{"formula": "CdZn4Te5", "sg": "Cm", "xc": "DFT-r2SCAN", "ΔE_f [eV/atom]": -0.6}
{"formula": "Pt7Cu", "sg": "Fm-3m", "case": "indium substituting for copper, 1 out of 4", "xc": "WC", "DOS within ~0.4 eV of E_F [states/eV per atom]": 1.100}
{"formula": "delafossite PdCoO2", "sg": "R-3m", "case": "rhodium substituting for palladium, 1 out of 7", "xc": "r2SCAN+SOC", "DOS within ~0.4 eV of E_F [states/eV per atom]": 0.197}
{"formula": "SnSb11", "sg": "P3m1", "case": "germanium substituting for tin, 1 out of 4", "xc": "DFT-PBEsol", "substitution energy [eV]": 0.3}
{"formula": "Cs2Cd2SPo2", "sg": "C2/m", "case": "neutral vacancy on the cadmium sublattice, simulation box of 28 atoms", "xc": "DFT-HSE06", "calculated HOMO-LUMO energy gap ΔE_HL [eV]": 0.000}
{"formula": "UB2O6", "sg": "C2/c", "xc": "r2SCAN+D3(BJ)", "atomic volume [Å3/atom]": 13, "measured": "volume = 12.85 Å³/atom (diffraction)"}
{"formula": "Sc2AgGa", "sg": "Fm-3m", "case": "neutral scandium on the gallium site, supercell size: 32 atoms, reference: pure elements", "xc": "DFT-PBEsol", "ΔE_f [eV]": 2.8}
{"formula": "AgCu5Zn4 (101) surface", "sg": "P4/mmm", "case": "5.7 Å thick layer", "xc": "DFT (LDA)", "remark": "doubtful: it includes the strain energy of another functional's geometry", "E_surf [J m⁻²]": 1.7}
{"formula": "RbK2Nb3O9", "sg": "P3m1", "xc": "DFT-HSE06", "remark": "doubtful", "hole effective mass m_h* harmonically averaged over directions [m_e]": 1.669}
{"formula": "H6AlO4I", "sg": "C2/c", "case": "mercury substituting for aluminum, 1 out of 4", "xc": "r2SCAN+D3(BJ)", "calculated maximum gap around the Fermi energy [eV]": 3.770, "calculated HOMO-LUMO energy gap ΔE_HL [eV]": 0.248}
{"formula": "TiMo3Ga2C2", "sg": "P3m1", "xc": "PET-MAD-S 1.6 (machine-learned potential)", "atomic volume [Å3/atom]": 13}
{"formula": "W2Ru2Cu3Ni", "sg": "Fmmm", "xc": "r2SCAN+rVV10", "atomic volume [Å3/atom]": 13}
{"formula": "CsKIn2I4", "sg": "P2/m", "case": "neutral vacancy on the indium sublattice (site 1 of 2), simulation box of 32 atoms", "xc": "DFT-r2SCAN", "mean radial displacement of the defect's first coordination shell (positive outward) [Å]": 0.202, "largest host-atom relaxation distance [Å]": 0.288}
{"formula": "Cs2IrOCl5 (001) surface", "sg": "Cmcm", "case": "4.3 Å thick layer", "xc": "DFT-r2SCAN", "largest single-site spin moment (m_max) [μB]": 0.775}
{"formula": "Fe4PtPd3", "sg": "Pmma", "case": "neutral palladium on the platinum site, supercell size: 32 atoms, reference: pure elements", "xc": "MACE-MPA-0 (machine-learned potential)", "ΔE_f [eV]": 0.4}
{"formula": "SrHOBr", "sg": "P63mc", "case": "(11-20) surface, 4.1 Å film", "xc": "WC", "ionization potential [eV]": 5.8}